{"formula": "Pb3S2Se", "sg": "C2/c", "xc": "PBEsol", "unit-cell edge length a [Å]": 7.309, "lattice constant b [Å]": 12.68, "c [Å]": 7.313, "theoretical density [g cm⁻³]": 7.950, "average nearest-neighbor distance [Å]": 2.953, "∠(a, c) of the conventional cell [°]": 109.5}
{"formula": "ordered Cd0.125Zn0.875O", "sg": "P3m1, no. 156", "xc": "HSE06", "unit-cell edge length a [Å]": 3.291, "c [Å]": 21.40, "theoretical density [g cm⁻³]": 5.775, "average nearest-neighbor distance [Å]": 1.993}
{"formula": "Cu2CdSiS3Se", "sg": "Cm", "xc": "r2SCAN", "unit-cell edge length a [Å]": 7.825, "lattice constant b [Å]": 7.810, "c [Å]": 6.472, "theoretical density [g cm⁻³]": 4.625, "average nearest-neighbor distance [Å]": 2.252, "∠(a, c) of the conventional cell [°]": 126.5}
{"formula": "La4Pt2Pd2As3P", "sg": "C2", "case": "-2% biaxial strain in the (001) plane", "xc": "r2SCAN", "unit-cell edge length a [Å]": 8.523, "lattice constant b [Å]": 14.76, "c [Å]": 9.281, "theoretical density [g cm⁻³]": 9.057, "average nearest-neighbor distance [Å]": 2.671, "shortest center-to-vertex distance in the As coordination polyhedron [Å]": 2.478}
{"formula": "1T-PdSe2", "sg": "P-3m1, no. 164", "case": "+1% uniaxial strain along [1-100]", "xc": "r2SCAN", "unit-cell edge length a [Å]": 3.784, "c [Å]": 5.002, "theoretical density [g cm⁻³]": 7.124, "average nearest-neighbor distance [Å]": 2.528, "shortest center-to-vertex distance in the Se coordination polyhedron [Å]": 2.528, "d_max from Se to its first coordination shell [Å]": 2.536, "experiment": "unstrained PdSe2 (distorted pyrite-type orthorhombic, Pbca): density 6.77 g/cm³"}
{"formula": "YbMn2Ge2", "sg": "I4/mmm, no. 139", "xc": "r2SCAN", "remark": "not the ground state", "unit-cell edge length a [Å]": 4.151, "c [Å]": 10.86, "theoretical density [g cm⁻³]": 7.596, "average nearest-neighbor distance [Å]": 2.661, "shortest center-to-vertex distance in the Yb coordination polyhedron [Å]": 3.194, "d_max from Yb to its first coordination shell [Å]": 3.418, "experiment": "a = 4.067, c = 10.871 Å (CeAl2Ga2 type)"}
{"formula": "NbAu", "sg": "P4/mmm, no. 123", "case": "+1% biaxial strain in the (001) plane", "xc": "r2SCAN", "unit-cell edge length a [Å]": 2.909, "c [Å]": 4.144, "theoretical density [g cm⁻³]": 13.73, "average nearest-neighbor distance [Å]": 2.909, "shortest center-to-vertex distance in the Nb coordination polyhedron [Å]": 2.909, "d_max from Nb to its first coordination shell [Å]": 2.920}
{"formula": "Pt7Cu", "sg": "Fm-3m", "case": "-1% uniaxial strain along [111]", "xc": "r2SCAN", "unit-cell edge length a [Å]": 7.805, "theoretical density [g cm⁻³]": 19.97, "average nearest-neighbor distance [Å]": 2.747, "shortest center-to-vertex distance in the Pt coordination polyhedron [Å]": 2.747, "d_max from Pt to its first coordination shell [Å]": 2.772, "average Poisson strain [%]": 0.351, "experiment": "unstrained Pt7Cu (Fm-3m): a = 7.789 Å (diffraction); unstrained Pt7Cu (kitagohaite, Ca7Ge type, Fm-3m): density 19.958 g/cm³ (calculated from X-ray cell)"}
{"formula": "MnCu3Zn4", "sg": "P4/mmm, no. 123", "xc": "PBEsol", "unit-cell edge length a [Å]": 2.699, "c [Å]": 13.65, "theoretical density [g cm⁻³]": 8.469, "average nearest-neighbor distance [Å]": 2.555, "shortest center-to-vertex distance in the Zn coordination polyhedron [Å]": 2.549, "d_max from Zn to its first coordination shell [Å]": 2.699}
{"formula": "NiNbGe2", "sg": "P4/nmm", "case": "spins ferromagnetic", "xc": "PBEsol", "unit-cell edge length a [Å]": 3.655, "c [Å]": 8.723, "theoretical density [g cm⁻³]": 8.462, "average nearest-neighbor distance [Å]": 2.507}
{"formula": "CaTiCl5", "sg": "C2/c, no. 15", "xc": "r2SCAN", "unit-cell edge length a [Å]": 11.13, "lattice constant b [Å]": 7.954, "c [Å]": 9.360, "theoretical density [g cm⁻³]": 2.342, "average nearest-neighbor distance [Å]": 2.450, "∠(a, c) of the conventional cell [°]": 114.9}
{"formula": "AlB3P3As", "sg": "Cm, no. 8", "xc": "r2SCAN", "unit-cell edge length a [Å]": 12.75, "lattice constant b [Å]": 3.387, "c [Å]": 5.948, "theoretical density [g cm⁻³]": 3.294, "average nearest-neighbor distance [Å]": 2.045, "∠(a, c) of the conventional cell [°]": 116.9}